DFT results

| Crystal | Space group | System | observed | Theory | Remark | Result |
|---|---|---|---|---|---|---|
| cubic BaZrO3 | Pm-3m | +1% uniaxial strain along [111] | BaZrO3 (cubic perovskite, Pm-3m): a = 4.195 Å (powder, undoped, XRD Rietveld refinement); unstrained BaZrO3 (Pm-3m): density 6.26 g/cm³ (pycnometry) | DFT (PBEsol) | - | lattice constant a 4.189 Å; density 6.247 g/cm³; mean distance to the nearest neighbour 2.266 Å; shortest distance from Ba to its first shell of neighbours 2.950 Å; longest distance from Ba to its first shell of neighbours 2.975 Å; mean transverse strain -0.271 % |
| SrPbRu2O6 | P4/mmm | - | - | SevenNet-0 (machine-learned potential) | - | energy of formation -1.35 eV/atom |
| RhPtAl2 | P4/mmm | -2.25% biaxial strain in the (001) plane, other dimensions held | - | PET-MAD-S 1.6 (machine-learned potential) | - | lowest optical phonon at the zone centre (negative if imaginary) 110.1 cm⁻¹ |
| tetragonal HfO2 | - | - | HfO2 (P21/c): shear modulus 109.2 GPa (powder, sonic resonance at room temperature); HfO2 (monoclinic, P21/c): Young's modulus 246 GPa (ceramic, 298 K); HfO2 (phase not stated): Poisson's ratio 0.25 (bulk value) | DFT (PBEsol) | doubtful | shear modulus (Hill average) 69.59 GPa; Young's modulus (Hill average) 187.2 GPa; Poisson's ratio (Hill average) 0.345 |